When Ge3PbSi3Sn (Pm) is calculated with PBEsol (remark: without LO-TO splitting), the highest optical phonon frequency at Γ is 386 cm-1. We ran PBEsol on tetragonal S2Si (+1.12% shear, axes [110] and [001]) (remark: without LO-TO splitting) and found that its highest optical phonon frequency at Γ is 541 cm-1. When unstrained S2Si (bulk chain structure of edge-sharing tetrahedra, Ibam) is measured, the highest zone-centre phonon is 630 cm⁻¹ (Raman). We ran r²SCAN50 on BGaP2 (R3m) (biaxially strained by +3% in the (0001) plane, cell otherwise fixed) and found that its calculated minimum direct band gap is 4.057 eV. When Pb5SSe3Te (I4mm) (-2.25% [001] uniaxial strain) is calculated with PET-OMat-S (machine-learned potential), the minimum optical phonon frequency ω_min at the Γ point (imaginary modes negative) is -55.86 cm-1. When Cd3S2Se (P31m) is calculated with PBEsol, the minimum optical phonon frequency ω_min at the Γ point (imaginary modes negative) is 38.37 cm-1, the directionally averaged lattice thermal conductivity κL at 300 K is 8.066 W m-1 K-1, the κph(300 K) perpendicular to the c axis is 7.765 W m-1 K-1, the c-axis phonon thermal conductivity κph at T = 300 K is 8.666 W m-1 K-1 and the mean phonon thermal conductivity κph at 300 K, excluding phonon-isotope scattering is 8.284 W m-1 K-1. We ran LDA on GeMgSe2 (R-3m) (remark: doubtful: it includes the strain energy of another functional's geometry) and found that its ΔHf is -0.71 eV atom⁻¹. We ran r²SCAN+D3(BJ) on CsI2 (C2/m) (biaxially strained by +2% in the (100) plane, cell otherwise fixed) and found that its calculated minimum direct band gap is 1.927 eV. When MgPb3S2Se2 (R-3m) is calculated with PET-OMAD-S (machine-learned potential), the elastic constant C44 is 47.00 GPa, the ν_VRH is 0.266, the longitudinal sound velocity vl (polycrystalline) is 3.642 km s⁻¹, the aggregate shear-wave velocity VS is 2.057 km s⁻¹ and the Debye temperature derived from elastic moduli is 233.6 K.